r2SCAN gives marcasite-type MnSb2 an elastic constant (C44) of 26.8 GPa, an elastic constant (C55) of 44.0 GPa and an elastic constant (C66) of 52.0 GPa.

r2SCAN predicts that CaSc2Au3 (P4/mmm) has a resistivity times mean free path along worst axis of 22.4 ×10⁻¹⁶ Ω m².

r2SCAN predicts that Hf4AuC2N (R-3m) has a wavelength (dip in reflectance) of 600 nm and a reflectance (dip in reflectance) of 37 %.

r2SCAN+rVV10 gives Fr2Al2Sb3 (C2/m, monoclinic) a states at the Fermi level per eV per atom of its element (Al 3p) of 0.15, a states at the Fermi level per eV per atom of its element (Sb 5s) of 0.034 and a states at the Fermi level per eV per atom of its element (Sb 5p) of 0.24.

r2SCAN predicts that Sr2ZnO2Cl2 (I4/mmm) has a calculated band gap of 2.4 eV. As measured, Sr2ZnO2Cl2 (I4/mmm) has a band gap of 3.66 eV (powder, 295 K, diffuse reflectance).

r2SCAN+rVV10 predicts that C24H24N2O8 (P-1, triclinic) has an electron density of states mass of 4.6 m_e, an effective density of conduction states at 300 K of 2.5e+20 per cm³, a distance to the next conduction band of 0.43 eV, a hole mass of 6.3 m_e, a hole density of states mass of 5.9 m_e and an effective density of valence states at 300 K of 3.6e+20 per cm³.

r2SCAN gives mullite-type Bi2Ga4O9 a bulk over shear modulus of 1.81, a longitudinal sound speed of 5.03 km/s, a transverse sound speed of 2.83 km/s, a mean sound speed of 3.15 km/s, a Debye temperature of 399 K and a minimum lattice thermal conductivity of 1.1 W/(m K).

r2SCAN+rVV10 gives C4H14CaN2O7 (P-1) a distance to the next valence band of 0.00 eV.